Task: estimate the r2SCAN+D4 result for GaInSe2 in P63mc, No. 186.
Answer: volume 27 Å^3/atom

Q: What does PBE+D3(BJ) give for BiSb3S3Te3 in Cm, No. 8?
A: The volume is 28 Å^3/atom.

Task: estimate the MACE-MPA-0 (machine-learned potential) result for Cu3In2ScO6 in C2/m, No. 12.
Answer: volume 14 Å^3/atom

Task: estimate the PET-OMAD-S (machine-learned potential) result for SiGe7 in R3, No. 146.
Answer: volume 20 Å^3/atom

Q: What does rev-vdW-DF2 give for Ge4SSeTe2 in Pm, No. 6?
A: The volume is 25 Å^3/atom.

Q: What does PBE give for TiNb3 in Fm-3m?
A: The volume is 18 Å^3/atom.

Q: What does PBEsol give for anti-CdI2-type CTa2?
A: The volume is 14 Å^3/atom.
In the lab, it shows a volume of 13.77 Å³/atom (293 K, diffraction).

Task: estimate the PBEsol result for VLi3S4 in P-43m, No. 215.
Answer: volume 26 Å^3/atom